First-principles data

We ran DFT-r2SCAN on RbLi2SbBr6 (space group R-3) and found that its lattice parameter a is 6.941 Å, its cell parameter along the c axis is 24.88 Å, its mass per unit volume is 3.361 g/cm³ and its ⟨dNN⟩ is 2.810 Å.
We ran PET-OMAD-S (machine-learned potential) on BeSiSb2 (space group I-42d) and found that its cell volume per atom is 24.1 Å^3/atom.
When ordered RaSr0.5Ca0.5Br4 (space group C2/m) is calculated with DFT-PBEsol (remark: doubtful), the hole conductivity effective mass (directional harmonic mean) is 1.015 m₀.
When Lu2C3N6 (space group R32) is calculated with PET-MAD-S 1.6 (machine-learned potential), the formation enthalpy is -0.90 eV per atom.
When InTaS2 (space group P-6m2) (+2.4% uniaxial strain along [0001], other dimensions held) is calculated with DFT-r2SCAN, the DOS within ~0.2 eV of EF is 0.371 states/eV per atom, the avg. Fermi velocity vF is 5.352 10⁵ m/s, the direction-averaged ωp is 3.963 eV, the free-carrier plasma energy in the ab plane is 4.373 eV, the ħω_p,c is 2.979 eV and the direction-averaged ρλ is 20.47 10⁻¹⁶ Ω m².
We ran DFT-r2SCAN on TiO2-B (+0.5% uniaxial strain along [001]) and found that its εs is 29.6. Experimentally, unstrained TiO2 (rutile, P42/mnm) has a static permittivity of 100 (298 K).
When InB3N4 (space group P-4m2) is calculated with AFQMC, the crystal binding energy relative to isolated atoms is 5.573 eV per atom.
We ran SevenNet-l3i5 (machine-learned potential) on zinc blende Si0.5Ge0.5 (remark: without LO-TO splitting) and found that its highest Γ-point phonon frequency is 337 1/cm. As measured, Si0.5Ge0.5 (diamond-type random alloy, Fd-3m) has a highest zone-centre phonon of 490 cm⁻¹ (film, 300 K, Raman scattering).
We ran rVV10 on AgSr2LiO4 (space group P4/mmm) (-1.5% uniaxial strain along [001]) and found that its lowest zone-center optical phonon frequency (negative if imaginary) is 104.3 1/cm.
We ran DFT (LDA) on ZnHf4GeC2 (space group P-6m2) (remark: doubtful: the average over energy may be far from the value at the Fermi level itself, and can even change the other way) and found that its DOS within ~0.2 eV of EF is 0.470 states/eV per atom.
We ran SevenNet-0 (machine-learned potential) on orthorhombic perovskite ZrCaO3 and found that its formation enthalpy is -3.28 eV per atom. Experiment gives it a formation enthalpy of -1767 kJ/mol (298 K, Kubaschewski's thermochemical tables).
We ran WC+SOC on ordered Ta0.5Nb0.5Al3 (space group P4/mmm) and found that its DOS within ~0.2 eV of EF is 0.772 states/eV per atom.
When Sc2SSe2 (space group R-3m) is calculated with HSE06+D3, the theoretical smallest valence-to-conduction band gap at the same k-point is 2.806 eV.
We ran DFT-r2SCAN on Ru2WNbTa2 (space group Cmmm) and found that its DOS within ~0.2 eV of EF is 0.648 states/eV per atom.
When ordered LiMg0.75Zn0.25As (space group P-43m) is calculated with PBEsol+D3(BJ) (remark: doubtful: it includes the strain energy of another functional's geometry), the E_mix (ref. LiMgAs and LiZnAs, both F-43m) is 13.35 meV atom⁻¹.
We ran HISS+SOC on PdLi5 (space group P-62m) (remark: without LO-TO splitting) and found that its highest Γ-point phonon frequency is 417 1/cm.